Calculated properties

| Compound | Symmetry | Case | Theory | Remark | Result | observed |
|---|---|---|---|---|---|---|
| Al3NiPt2 | R3m, #160 | (11-20) biaxial strain, ε_∥ = +1%, ε_⊥ = 0 | DFT-r2SCAN | - | lowest optical-branch frequency at the BZ center (negative for an imaginary mode) 72.50 1/cm | - |
| PtS | R3m, #160 | - | DFT-r2SCAN | - | atomic volume 17.0 Å³ per atom | PtS (P42/mmc): volume 18.36 Å³/atom (diffraction) |
| Ca4AsS2Cl | I4/mmm, #139 | - | DFT-r2SCAN | - | mean high-frequency relative permittivity 5.161; n_∞ (orientational average) 2.272 | - |
| NbTaV2N4 | P3m1, #156 | - | SevenNet-l3i5 (machine-learned potential) | - | VRH shear modulus G 39.01 GPa; VRH Young's modulus 110.1 GPa; elastic tensor component C11 257.7 GPa; elastic tensor component C12 215.3 GPa; elastic tensor component C13 147.5 GPa; elastic tensor component C33 318.9 GPa | - |
| ZrCaCl6 | Fm-3m, #225 | - | GLLB-SC | doubtful | effective mass of electrons 1.46 mₑ | - |
| TaVSi2As2 | P4mm | - | HISS | - | density of states within about 0.2 eV of the Fermi energy 0.163 states/eV per atom | - |
| B2 MnPd | Pm-3m | +1.2% biaxial strain in the (001) plane | DFT-r2SCAN | not the ground state | net spin moment 2.27 Bohr magnetons per atom | - |
| Hf3MgN4 | Pm-3m, #221 | - | DFT-PBEsol | - | ΔH_f -1.77 eV/atom | - |
| Zn2AuNiSr | Cmcm, #63 | - | DFT-PBEsol | without LO-TO splitting | top zone-centre optical mode 228 1/cm | - |
| InKS3 | Cmc21, #36 | - | DFT-r2SCAN | - | ΔH_f -0.57 eV/atom | - |
| cubic Ti3Sb | - | - | PET-MAD-S 1.6 (machine-learned potential) | - | atomic volume 17.6 Å³ per atom | volume 17.76 Å³/atom (diffraction) |
| MnFeIr2 | I-4m2 | - | DFT-PBEsol | doubtful; without LO-TO splitting | top zone-centre optical mode 227 1/cm | - |